Within RPBE//rev-vdW-DF2, the step in which adsorbed NH2 and adsorbed O react to give adsorbed NH and adsorbed OH on Ru(0001) (remark: not checked against measurements) is found to have an energy change of the surface reaction, each species adsorbed on its own of 0.12 eV.
the step in which adsorbed MoO2I2 and adsorbed H react to give adsorbed MoO2I and adsorbed HI on Mo(321) was studied in r2SCAN+rVV10//rev-vdW-DF2 (remark: this method puts whole depositions too far uphill), where its energy change of the surface reaction, each species adsorbed on its own equals 2.53 eV.
Within HSE06 on r2SCAN geometries, an O atom (of a hydroxyl; neighbours Zn at 2.05 Å (which has 4 O), In at 2.15 Å (4 O), Zn at 2.24 Å (5 O); H at 0.974 Å; 0.97 Å from the defect) at interstitial H (charge -1; as a hydroxyl; nearest metals Zn at 2.4 Å, Zn at 2.5 Å, In at 2.5 Å, Zn at 2.5 Å and In at 2.9 Å) in amorphous In-Ga-Zn oxide (In:Ga:Zn = 5:1:6) (remark: such values missed their lab check; a learned potential made the glass; metals trap two of the electrons, and in HSE06 such forms are almost never as stable as charge +1; includes a lasting rearrangement of the glass; the sign means little, as η is near 1) is found to have a C_Q (e²qQ/h) of ¹⁷O of 6.10 MHz and an electric field gradient asymmetry parameter of 0.81.
A C atom (in C12H30HfN3; bonded to 3 H and C; one of 6 alike) of the adsorbed product of the step O-H* + Hf(NEt2)4 → O-Hf(NEt2)3* + HNEt2 on hydroxylated monoclinic HfO2(-111) surface (2.3 terminal OH/nm², 2.3 bridging OH/nm²) (θ = 0.76 nm⁻²) was studied in HSE06 ΔSCF on r2SCAN+rVV10 geometries (remark: not checked against measurements; the product may have lower forms), where its core-level C 1s binding-energy shift (relative to C bonded to 3 H and C in gaseous Hf(NEt2)4) equals -0.31 eV.
Within r2SCAN+rVV10, Fe_5 cluster on monolayer WSe2 (most favorable adsorption geometry found, cluster unreacted with the surface) (remark: this method missed its lab check) is found to have a cluster binding energy per atom vs. separated adatoms on the surface (positive = bound) of 1.30 eV, an energy cost of splitting off one atom as an isolated adatom of 2.17 eV, an energy per atom relative to the bulk metal of 2.31 eV and a per-atom atomisation energy of the adsorbed cluster into gas-phase atoms, leaving the clean slab of 2.57 eV.
GaAs (F-43m) with a substitutional germanium concentration of 1.4×10²¹ cm⁻³ (6.25% of the arsenic sublattice) (neutral dopants in a periodic supercell, undoped r2SCAN lattice parameters, without SOC) was studied in TASK on r2SCAN geometries (remark: not checked against measurements), where its depth of the Fermi level below the VBM (pristine host, same hole density, compensating jellium) equals 0.362 eV.
An O atom (neighbours Ga at 1.83 Å (which has 3 O), Zn at 1.88 Å (4 O), In at 2.08 Å (5 O); 3.28 Å from the defect) at an O vacancy (charge +1; the missing O was bonded to 2 Ga and 1 Zn; nearest metals Zn at 1.8 Å, Ga at 1.9 Å, Ga at 2.3 Å, Ga at 2.9 Å and Ga at 3.6 Å) in a-InGaZnO (In:Ga:Zn = 1:2:1) was studied in HSE06 on r2SCAN geometries (remark: not checked against measurements; a learned potential made the glass; this form is never the stable one in HSE06), where its ¹⁷O a_iso equals -60.4 MHz, its ¹⁷O hyperfine coupling A_xx (smallest-magnitude principal value) equals -51.4 MHz, its oxygen-17 principal hyperfine parameter A of intermediate magnitude equals -52.0 MHz and its principal ¹⁷O HFCC (largest in magnitude) equals -77.8 MHz.
B_i in Ti (P63/mmc) (most favorable position, B 6-fold coordinated by Ti) was studied in r2SCAN, where its d_min(B-Ti) equals 2.16 Å and its shortest distance from B to any Ti site of the undistorted host lattice equals 2.05 Å.
Within PBE0-D3(BJ)/SMD//B3LYP-D4 with no outer waters, the aqueous conversion of [Co(C6H4O2)(OH)(H2O)]⁻ (distorted tetrahedral, quartet, ligand bound by 2 phenolic O) to [Co(C6H5O2)(OH)2(H2O)]⁻ (tetrahedral, quartet, ligand bound by 1 phenolic O, protonated at phenolic O) (balanced by liquid water; ligand, in any protonation state: catecholate) (remark: not checked against measurements) is found to have a standard Gibbs energy change (ΔG°, 25 °C) of 29.5 kJ mol⁻¹.
O vacancy near the amorphous Al2O3/amorphous In3GaZn2O8 interface (2.1 Å into the amorphous Al2O3 from interface 2, total charge +1, reaction: H in the O vacancy → the vacancy + H on a nearby anion) was studied in r2SCAN (remark: one path at one site in one model; the products have a lower arrangement; not checked against measurements), where its reverse activation energy equals 0.46 eV and its reaction energy, ΔE equals 2.56 eV.
L12 Ni3Sn was studied in r2SCAN, where its length of lattice vector a equals 3.688 Å. As measured, it has a = 3.734 Å (single crystal, single-crystal X-ray diffraction).
the gas-phase reaction Cu2Cl2 → 2 CuCl was studied in ωB97M-V//PBE0-D3(BJ) in PySCF (remark: not checked against measurements), where its enthalpy change of dissociation at 298 K equals 212.4 kJ mol⁻¹.
Within scalar-relativistic PBE0, a pair of neutral Be and Pd atoms in vacuum (lowest state found, E(AB) − E(A) − E(B)) (remark: not checked against measurements) is found to have an interaction energy at a separation of 0.9 Å of 48.73 eV, an interaction energy at a separation of 1 Å of 28.28 eV, an interaction energy at a separation of 1.1 Å of 16.08 eV, an interaction energy at a separation of 1.2 Å of 8.712 eV, an interaction energy at a separation of 1.3 Å of 4.196 eV and an interaction energy at a separation of 1.4 Å of 1.395 eV.
Within RPBE on r2SCAN+rVV10 geometries, isolated Ga atom on substrate-free single-layer h-BN with a 21.8° misorientation tilt boundary of pentagons and heptagons having homonuclear B-B bonds (remark: not checked against measurements) is found to have a through-sheet diffusion barrier from above, starting at the landing site of 4.59 eV and a through-layer migration barrier for an atom landing on the lower face, relative to its landing site of 4.25 eV.
Within r2SCAN ΔSCF, F_O-H_i in monoclinic Ga2O3 (charge 0, on the O site with 3 Ga at 1.84 to 1.94 Å, atom: O with 3 Ga at 1.84 to 1.87 Å, 2.3 Å from the defect) (remark: such values missed their lab check) is found to have an O 1s XPS chemical shift vs. the equivalent site in the defect-free crystal of -0.67 eV, an O 1s core-level shift with respect to the site-averaged pristine bulk value of -0.55 eV, an initial-state component of the oxygen 1s XPS chemical shift, referenced to the same crystallographic site in the defect-free host of -0.60 eV and a final-state term of the O 1s CLS (referenced to the equivalent site in the defect-free bulk) of -0.07 eV.
Within r2SCAN+rVV10, Co5 adsorbed on CH3-terminated α-cristobalite SiO2(101) (4.9 Si-CH3/nm²) (most favorable adsorption geometry found, cluster unreacted with the surface) (remark: this method missed its lab check; rests on an intact structure that is metastable against reacting with the surface) is found to have a cluster binding energy per atom vs. separated adatoms on the surface (positive = bound) of 1.77 eV, an energy cost of splitting off one atom as an isolated adatom of 2.69 eV, a per-atom atomisation energy of the adsorbed cluster into gas-phase atoms, leaving the clean slab of 2.31 eV and a reaction energy for dissociation into adsorbed fragments of 3 and 2 atoms of 3.22 eV.